At the LDA level, In3Al3PAs5 in P3m1, trigonal (+3% (0001) biaxial strain, out-of-plane dimension fixed) (remark: doubtful: the gap is so narrow that the bands may be inverted) shows a direction-averaged hole mass m_h (harmonic mean) of 0.075 m0.
According to r2SCAN, In2GaP3 in P3m1, trigonal has an atomic volume of 23.9 A^3/atom.
At the PBE level, a sheet of InAsS4 (+4% biaxial strain in its plane) shows an energy difference ΔE with respect to the unstrained lattice of 26.96 meV per atom and an avg. in-plane σ_2D (tension > 0) of 2.739 N/m.
At the PBEsol level, CuGaSSe in Cc (at 2 GPa) shows a unit cell dimension a of 7.615 Å, a lattice constant b of 7.616 Å, a cell parameter along the c axis of 6.536 Å, a density of 5.239 g cm⁻³, an average nearest-neighbor distance ⟨d_NN⟩ of 2.284 Å and a longest Ga–neighbour distance in the first coordination sphere of 2.403 Å.
According to PBEsol, VNbAs2Cl2 in P2/m (+3% biaxial strain in the (010) plane, other dimensions held) has a magnetic moment of 0.00 μ_B/atom.
At the r2SCAN level, ordered GeHf0.5Ti0.5O3 in Fm-3m, cubic shows a density of 6.256 g cm⁻³, an average nearest-neighbor distance ⟨d_NN⟩ of 2.113 Å, a unit cell dimension a of 7.918 Å and a mean bond length between the Ge site and its 12 nearest neighbours of 2.800 Å.
According to PBEsol, Ca6AgIn in P-6m2 has a density of 3.079 g cm⁻³, an average nearest-neighbor distance ⟨d_NN⟩ of 3.442 Å, a unit cell dimension a of 7.163 Å, a cell parameter along the c axis of 5.621 Å and a mean bond length between the Ca site and its 12 nearest neighbours of 3.544 Å.
According to PBE, Ag2Cu3NiSn2 in Pm, monoclinic ((100)-plane biaxial strain: +3%) has a longest Sn–neighbour distance in the first coordination sphere of 3.270 Å and a strain component in the direction normal to (100) of -4.137 %.
At the PBE level, B20 MnSi in P213 shows a density of 5.980 g cm⁻³, an average nearest-neighbor distance ⟨d_NN⟩ of 2.279 Å, a unit cell dimension a of 4.518 Å and a mean bond length between the Mn site and its 13 nearest neighbours of 2.585 Å. When it is measured, the density is 5.88 g/cm³ and a = 4.561 Å (B20, 298 K).
At the PBE level, YScAlN3 in I4mm, tetragonal shows a conduction-band effective mass of 0.21 m0.
According to PBEsol, ordered CdS0.5Se0.5 in P3m1, trigonal has an atomic volume of 26.5 A^3/atom.
According to MACE-MPA-0 (machine-learned potential), Mg5ZnSe6 in P4/mmm, tetragonal has an atomic volume of 20.6 A^3/atom.
According to SevenNet-0 (machine-learned potential), CoNiSn2 in Pmma, orthorhombic has a G_Hill of 32.46 GPa, a Hill-averaged Young's modulus of 89.29 GPa, a Poisson's ratio (Hill) of 0.375, a longitudinal wave speed c_L in a polycrystal of 4.374 km s⁻¹, a shear sound speed (polycrystalline) of 1.955 km s⁻¹ and a θ_D from the mean sound velocity of 253.6 K.
According to MACE-MPA-0 (machine-learned potential), Mg6ZnS7 in R-3m, rhombohedral (uniaxial strain ε = -1.5% along [0001]) has an energy difference ΔE with respect to the unstrained lattice of 1.564 meV per atom and a uniaxial normal stress (compression negative) of -1.903 GPa.
According to PBEsol, SnSi2CGe2 in P3m1, trigonal (uniaxial strain ε = -2% along [0001]) has an energy difference ΔE with respect to the unstrained lattice of 4.621 meV per atom and a uniaxial normal stress (compression negative) of -3.776 GPa.
At the rev-vdW-DF2 level, TeMoN3F3 in Cm, monoclinic shows an atomic volume of 22.1 A^3/atom.
At the SevenNet-l3i5+D3(BJ) (machine-learned potential) level, cubic perovskite SrTiO3 shows a formation energy from the elements of -3.24 eV atom⁻¹. Measurements on it find a formation enthalpy of -1671 kJ/mol (298 K, Kubaschewski's thermochemical tables).
According to TPSS, WP in Fm-3m, cubic has a density of electronic states g(E) within roughly 0.2 eV on either side of the Fermi level of 1.023 states/eV per atom and a mean carrier speed at the Fermi energy of 5.559 10⁵ m/s.
At the r2SCAN level, ThAu in Cmcm (on the lattice of ThRh) shows an average nearest-neighbor distance ⟨d_NN⟩ of 2.844 Å and a mean bond length between the Au site and its 9 nearest neighbours of 3.008 Å.
At the GLLB-SC level, BaSb2O6 in P-31m (-3.6% biaxial strain in the (11-20) plane, other dimensions held) shows a calculated smallest direct gap of 6.028 eV.
According to SevenNet-0 (machine-learned potential), LuRbTe2 in I4/mcm, tetragonal has a min. optical phonon freq. at Γ (imag. as negative) of 28.00 cm-1.
At the PET-OMAD-S (machine-learned potential) level, HfAgSi2 in P4/nmm shows an atomic volume of 16.2 A^3/atom.
At the PBE+D3(BJ) level, ReSTe in R3m, rhombohedral (under 2 GPa) shows a calculated band gap of 0.00 eV.
According to rigid-ion Morse (force field), NdCrO3 in Pm-3m, cubic (remark: not the ground state) has an atomic volume of 12.3 A^3/atom. As measured, it has a volume of 11.77 Å³/atom (diffraction).
At the LDA level, TiFe5Co6 in P2/m, monoclinic (shear strain of +0.75% between the [001] and [010] directions) (remark: doubtful) shows a density of electronic states g(E) within roughly 0.4 eV on either side of the Fermi level of 1.071 states/eV per atom and a spin polarisation near the Fermi level of -49.08 %.
According to PBEsol, an atomically thin sheet of InI3 has a CBM depth below vacuum of 4.36 eV.
According to PBEsol, ordered YSc0.75In0.25N2 in P2/m, monoclinic (uniaxial strain ε = +2% along [001]) has a unit cell dimension a of 5.708 Å, a lattice constant b of 3.314 Å, a cell parameter along the c axis of 11.21 Å, a density of 5.697 g cm⁻³, an average nearest-neighbor distance ⟨d_NN⟩ of 2.317 Å and a shortest N–X distance (X in the first shell) of 2.269 Å.
At the r2SCAN level, Sc2AsPO8 in I-4m2, tetragonal shows a direction-averaged hole mass m_h (harmonic mean) of 3.023 m0.
According to PBEsol, Na2Sr2CS in P-6, hexagonal (uniaxially strained by +3% along [0001], zero transverse strain) has a calculated band gap of 0.00 eV.
At the PBE level, a sheet of GeS2 (+0.8% biaxial strain in its plane) (remark: without LO-TO splitting) shows a highest phonon wavenumber at q = 0 (without LO–TO splitting) of 449 cm-1.
According to revPBE, LiCr2InF8 in I422, tetragonal ((101)-layered antiferromagnetic order) (remark: doubtful: it includes the strain energy of another functional's geometry) has an energy referenced to the state obtained from a ferromagnetic (FM) initial guess of 0.62 meV per Cr atom.
According to r2SCAN, Sc2In3AlN6 in Pm, monoclinic (uniaxial strain ε = +2% along [100]) has a unit cell dimension a of 5.630 Å, a lattice constant b of 3.188 Å, a cell parameter along the c axis of 7.822 Å, a density of 6.451 g cm⁻³, an average nearest-neighbor distance ⟨d_NN⟩ of 2.219 Å and a shortest N–X distance (X in the first shell) of 2.142 Å.